With SevenNet-0 (machine-learned potential), we obtain for HgCd7S6Te2 in P3m1, #156 a Hill-averaged shear modulus GH of 12.48 GPa, a Young's modulus E in the Hill approximation of 34.23 GPa, a c11 of 60.85 GPa, a c12 of 37.17 GPa, a c13 of 32.61 GPa and a c33 of 72.38 GPa.
With GGA-PBEsol, we obtain for GaSb a Hill-averaged shear modulus GH of 30.62 GPa, a Young's modulus E in the Hill approximation of 76.58 GPa, a c11 of 80.20 GPa, a c12 of 36.57 GPa, a c44 of 38.44 GPa and a ν_VRH of 0.250. Experimentally, it has a shear modulus of 34.2 GPa (isotropic average of measured elastic constants), a Young's modulus of 88 GPa (zincblende, isotropic polycrystal average), a C11 of 88.34 GPa (single crystal, 300 K), a C12 of 40.26 GPa (zincblende, 298 K), a C44 of 43.16 GPa (single crystal, 298 K) and a Poisson's ratio of 0.248 (isotropic average of measured elastic constants).